Calculations on an atomically thin sheet of CdP₂S₆Sn with GGA-PBEsol yield a lattice parameter a of 6.370 Å, a mean nearest-neighbour distance of 2.189 Å and a vertical height h between the lowest and highest atoms of 3.403 Å.
With LDA, we obtain for 1T-hafnium(IV) selenide (remark: without LO-TO splitting) a highest optical phonon frequency at Γ of 219 cm-1.
With SevenNet-l3i5 (machine-learned potential), we obtain for LuScO3 [P3m1] an average volume per atom of 12 A^3/atom.
With LDA, we obtain for GaInO₆Zn₃ [#160] (biaxial ε_∥ = +2.4%, (0001) plane) an average volume per atom of 12 A^3/atom.
Calculations on YCr2Fe10 [Immm] with GGA-PBE yield a largest atomic spin magnetic moment of 2.380 μB.
Calculations on luzonite-type In₀.₇₅Ga₀.₂₅As [#215] (biaxial ε_∥ = -1.5%, (001) plane) with PET-OMat-S (machine-learned potential) yield an elastic strain energy of 2.971 meV per atom and a half-trace of the in-plane stress tensor (compression negative) of -1.143 GPa.
Calculations on a sheet of PtSe2 (+1% biaxial strain in its plane) with r²SCAN yield a CBM depth below vacuum of 4.5 eV.
Calculations on calcium metatantalate [#136] with GGA-PBE yield an electron band mass of 2.05 m0.
Calculations on CoFe [#141] with GGA-PBEsol yield a formation energy per atom of 0.1 eV per atom.
With LDA, we obtain for TiSi [Cmmm] an average volume per atom of 14 A^3/atom.
With GGA-PBEsol, we obtain for Li2NbBiO6 [R3] (-1% biaxial strain in the (0001) plane) an elastic strain energy of 2.097 meV per atom and a half-trace of the in-plane stress tensor (compression negative) of -2.447 GPa.
Calculations on Mo₄TaTi [#10] (biaxial ε_∥ = +1.5%, (001) plane) with PET-OMAD-S (machine-learned potential) yield an elastic strain energy of 6.229 meV per atom and a half-trace of the in-plane stress tensor (compression negative) of 4.303 GPa.
Calculations on AlAs₂Ga₂Sb [#8] with PET-OMat-S (machine-learned potential) yield a Debye temperature Θ_D from the average sound velocity of 305.2 K.
With PBE+D3(BJ), we obtain for 2H-vanadium(IV) selenide [#194] a formation energy per atom of -0.7 eV per atom.
Calculations on BrClO₅Pb₃W [#63] (biaxial ε_∥ = -3%, (010) plane) with r2SCAN+SOC yield a harmonic average of the effective mass of holes over crystal directions of 0.716 m0, an elastic strain energy of 10.57 meV per atom and a half-trace of the in-plane stress tensor (compression negative) of -2.903 GPa.
Calculations on Cs₂I₆InK [#225] (biaxial ε_∥ = +2.4%, (001) plane) with MACE-MPA-0 (machine-learned potential) yield an elastic strain energy of 3.869 meV per atom and a half-trace of the in-plane stress tensor (compression negative) of 0.476 GPa.
Calculations on AlAuCs₂I₆ [#123] with GGA-PBEsol yield a density of electronic states g(E) within roughly 0.2 eV on either side of the Fermi level of 0.106 states/eV per atom.
With GGA-PBE, we obtain for cubic barium metatitanate (uniaxially strained by -2.4% along [111]) a calculated E_gap of 1.8 eV. In the lab, unstrained BaTiO3 (Pm-3m) shows a band gap of 3.41 eV (thermal gap from high-temperature equilibrium conductivity (above 600 C), conductivity minimum vs PO2).
With GGA-PBE, we obtain for omega-zirconium [#191] a density of electronic states g(E) within roughly 0.2 eV on either side of the Fermi level of 0.979 states/eV per atom and a ⟨v_F⟩ of 3.197 10⁵ m/s.
Calculations on an atomically thin sheet of MoSSe (biaxial in-plane strain ε = +2%) with PET-OMat-S (machine-learned potential) yield an elastic strain energy of 10.69 meV per atom and an average in-plane stress σ_2D (+ tensile, − compressive) of 2.715 N/m.
With non-SCC DFTB (tight binding), we obtain for silicon(IV) oxide [#74] (biaxial ε_∥ = +1.6%, (100) plane) an average volume per atom of 18 A^3/atom. In the lab, unstrained SiO2 (P3221) shows a volume of 12.56 Å³/atom (298 K, diffraction).
With MACE-MPA-0 (machine-learned potential), we obtain for BaO₆PbZr₂ [#121] a formation energy per atom of -3.0 eV per atom.
Calculations on MoWS6 [P4mm] with PET-OMAD-S (machine-learned potential) (remark: doubtful: it relaxed to a cell whose proportions differ from the given one's by over 8%) yield a lowest optical phonon frequency at Γ (imaginary shown as negative) of -92.07 cm-1.
With PET-OMAD-S (machine-learned potential), we obtain for AuIn2Sn2 [I4/mmm] an elastic constant C44 of 15.73 GPa.